{"compound": "ScAlCO", "space_group": "R-3m", "observed": "volume = 11.55 Å³/atom (293 K, diffraction)", "method": "r2SCAN+rVV10", "atomic volume [Å³/atom]": 11.7}